PBE0 run on cubic scandium oxide (Ia-3, no. 206), Al_Sc-V_Sc complex finished: (0/3-) transition level above the valence band = 2.35 eV
r2SCAN run on zinc selenide (ZnSe), interstitial Pd (Pdᵢ) diffusion, q = 0 (remark: The lowest form's or the saddle's largest moves, in the smaller cell and then in HSE06, add up to over 0.8 Å, so HSE06's value is less sure) finished: migration barrier for 3D percolation = 0.07 eV
r2SCAN run on Bi₂TeO₆(110) surface (Cmce, no. 64), terminated by half a layer of TeO₂, with O beneath, from the bulk band edges finished: E_vac − E_VBM = 6.9 eV
HSE06 run on rock-salt CaSe (Fm-3m), (210) surface, ending in CaSe over CaSe, from the bulk band edges finished: EA = 2.3 eV [experimental value: CaSe (Fm-3m): electron affinity 2.32 eV (temperature dependence of conductivity and thermionic emission)]
HSE06 run on orthorhombic Sr₂ScGaO₅(110) surface, terminated by half a layer of Sc, with SrO beneath, from the bulk band edges finished: E_vac − E_VBM = 4.4 eV
r2SCAN run on lanthanum rhodium carbide (LaRhC₂) (P4₁, no. 76), (001) face, La-terminated, with C beneath finished: work function = 2.2 eV
r2SCAN run on monoclinic hafnium oxide (P2₁/c, no. 14), Nb_Hf-S_O complex (remark: Nb_Hf–S_O(+7) may not be converged; a level of Nb_Hf–S_O may be missing) finished: (7+/5+) transition level above the valence band = -0.11 eV
r2SCAN with HSE06 band edges run on Li₂Pt(IO₃)₆ (P3, no. 143), Pt_Li center, site 1b at 1/3 2/3 0.45 (remark: further charges may be stable) finished: no. of unpaired electrons for defect charge +3 = 0.00, no. of unpaired electrons for defect charge +2 = 1, no. of unpaired electrons for defect charge +1 = 0.00